{"formula": "monoclinic Hf₆CN₅", "sg": "No. 10", "case": "neutral vacancy on the N sublattice (V_{N}) (site 1 of 3), 24 atoms per supercell", "xc": "LDA", "density of states within about 0.4 eV of the Fermi energy [states/eV per atom]": 0.303}
{"formula": "orthorhombic Sr₄Fe₄O₁₁", "sg": "No. 65", "experiment": "ordered moment = 3.55 μB (orthorhombic oxygen-vacancy-ordered perovskite, powder, for Fe, neutron diffraction)", "xc": "SCAN+rVV10", "remark": "not the ground state", "density of states within about 0.4 eV of the Fermi energy [states/eV per atom]": 0.191, "spin polarisation near the Fermi level [%]": -40.84, "maximum atom-resolved spin moment [Bohr magnetons]": 3.839}
{"formula": "hexagonal SrCuP", "sg": "No. 187", "case": "neutral He in an interstitial position (Heᵢ), 24 atoms per supercell", "xc": "AM05", "density of states within about 0.4 eV of the Fermi energy [states/eV per atom]": 0.221}
{"formula": "cubic Sr₂TaNbO₆", "sg": "No. 225", "xc": "mBEEF", "density of states within about 0.4 eV of the Fermi energy [states/eV per atom]": 0.257}
{"formula": "V₂Te₃", "case": "substitutional Bi impurity at the Te site (Bi_{Te}) (site 1 of 3) in a sheet, 5.56% Bi substitution", "xc": "optB88-vdW", "density of states within about 0.4 eV of the Fermi energy [states/eV per atom]": 0.633}
{"formula": "L12 ScIr₃", "xc": "SG4", "density of states within about 0.4 eV of the Fermi energy [states/eV per atom]": 0.939}
{"formula": "monoclinic CaPt₂AuO₆", "sg": "No. 12", "case": "substitutional C impurity at the O site (C_{O}) (3-fold site), 1 out of 18", "xc": "LDA", "density of states within about 0.4 eV of the Fermi energy [states/eV per atom]": 0.295}
{"formula": "TaNb2As", "sg": "I-4", "xc": "HSE06", "density of states within about 0.4 eV of the Fermi energy [states/eV per atom]": 0.466}
{"formula": "orthorhombic Ti₃NSe", "sg": "No. 63", "case": "substitutional Te impurity at the Se site (Te_{Se}), 1 out of 6", "xc": "r2SCAN+SOC", "density of states within about 0.4 eV of the Fermi energy [states/eV per atom]": 0.613}
{"formula": "Zr3TiIn3Se8", "sg": "R-3m", "case": "neutral Ne interstitial, 30-atom cell", "xc": "PBEsol", "density of states within about 0.4 eV of the Fermi energy [states/eV per atom]": 0.514}
{"formula": "MnCo2Al", "sg": "Fm-3m", "xc": "r2SCAN+rVV10", "density of states within about 0.4 eV of the Fermi energy [states/eV per atom]": 0.733, "spin polarisation near the Fermi level [%]": 27.37, "maximum atom-resolved spin moment [Bohr magnetons]": 2.893}
{"formula": "hexagonal IrCo₆Ni", "sg": "No. 187", "case": "neutral Ir antisite on the Co site (Ir_{Co}) (site 2 of 2), 24 atoms per supercell", "xc": "HSE06", "remark": "doubtful: the run may have ended in a false, metastable or unconverged electronic or spin state", "density of states within about 0.4 eV of the Fermi energy [states/eV per atom]": 0.338, "spin polarisation near the Fermi level [%]": -25.56, "total spin moment per cell [Bohr magnetons]": 38.3, "maximum atom-resolved spin moment [Bohr magnetons]": 2.147}
{"formula": "hexagonal Ti₃Ru₂Sn₃", "sg": "No. 189", "case": "neutral Ru antisite on the Ti site (Ru_{Ti}), 24 atoms per supercell", "xc": "HSE06", "density of states within about 0.4 eV of the Fermi energy [states/eV per atom]": 0.411}
{"formula": "monoclinic Ti₃C₂O", "sg": "No. 12", "xc": "r2SCAN+D3(BJ)-ATM", "density of states within about 0.4 eV of the Fermi energy [states/eV per atom]": 0.330}
{"formula": "rhombohedral LiIrPb₂O₆", "sg": "No. 146", "case": "substitutional Bi impurity at the Pb site (Bi_{Pb}) (site 2 of 2), 1 out of 8", "xc": "HSE06", "density of states within about 0.4 eV of the Fermi energy [states/eV per atom]": 0.214}
{"formula": "Co2AgCu3", "sg": "P3m1", "case": "Ni substituting for Cu (next to 3 Ag and 9 Cu), 16.7% Ni", "xc": "LDA", "density of states within about 0.4 eV of the Fermi energy [states/eV per atom]": 0.729, "spin polarisation near the Fermi level [%]": -37.89, "total spin moment per cell [Bohr magnetons]": 6.415, "maximum atom-resolved spin moment [Bohr magnetons]": 1.591}
{"formula": "orthorhombic SrCuO₂", "case": "substitutional Pd impurity at the Cu site (Pd_{Cu}), 1 out of 8", "xc": "HSE06", "density of states within about 0.4 eV of the Fermi energy [states/eV per atom]": 0.130}
{"formula": "trigonal Nb₂WSi₃C₆", "sg": "No. 156", "case": "neutral vacancy on the Si sublattice (V_{Si}) (site 1 of 3), 48 atoms per supercell", "xc": "r2SCAN", "density of states within about 0.4 eV of the Fermi energy [states/eV per atom]": 0.297}
{"formula": "GaB4P4Sb", "sg": "Imm2", "xc": "PBEsol", "density of states within about 0.4 eV of the Fermi energy [states/eV per atom]": 0.055}
{"formula": "tetragonal TaMo₂B₂", "sg": "No. 127", "xc": "rSCAN", "density of states within about 0.4 eV of the Fermi energy [states/eV per atom]": 0.441}
{"formula": "Ni3AuBi8", "sg": "R-3", "xc": "r2SCAN", "density of states within about 0.4 eV of the Fermi energy [states/eV per atom]": 0.456}
{"formula": "rhombohedral AuAg₁₂Sn₆", "sg": "No. 148", "case": "neutral O in an interstitial position (Oᵢ), 38 atoms per supercell", "xc": "HISS", "density of states within about 0.4 eV of the Fermi energy [states/eV per atom]": 0.258}
{"formula": "monoclinic TaTiNb₅V₅", "sg": "No. 10", "xc": "rev-vdW-DF2", "density of states within about 0.4 eV of the Fermi energy [states/eV per atom]": 1.523}
{"formula": "rhombohedral Hf₂V₃Co", "sg": "No. 166", "case": "neutral vacancy on the Hf sublattice (v_{Hf}), 24 atoms per supercell", "xc": "r2SCAN", "density of states within about 0.4 eV of the Fermi energy [states/eV per atom]": 1.187}